Calculated properties

Fe2SnSi in P-6m2
functional: MACE-MPA-0 (machine-learned potential)
volume: 15.0 Å³ per atom

Zr2Ta3C5 in C2/m
functional: PBEsol
volume: 11.6 Å³ per atom

InGaZnO4 in R3m, -2% biaxial strain in the (0001) plane
functional: MACE-MPA-0 (machine-learned potential)
volume: 11.9 Å³ per atom

InSbTe₃ in Cm, pressurized to 1 GPa
functional: PBEsol
volume: 34.2 Å³ per atom

HfZrCN in P3m1
functional: PBE
volume: 12.8 Å³ per atom

ZrSi₅N₈ in Pm
functional: PBE
volume: 11.7 Å³ per atom

NbRh in Pmma
functional: r2SCAN
volume: 15.7 Å³ per atom
experimental value: volume = 15.25 Å³/atom (diffraction)

NdFeO3 in Pm-3m
functional: PBEsol
remark: not the ground state
volume: 10.7 Å³ per atom
experimental value: NdFeO3 (Pnma): volume = 11.82 Å³/atom (293 K, diffraction)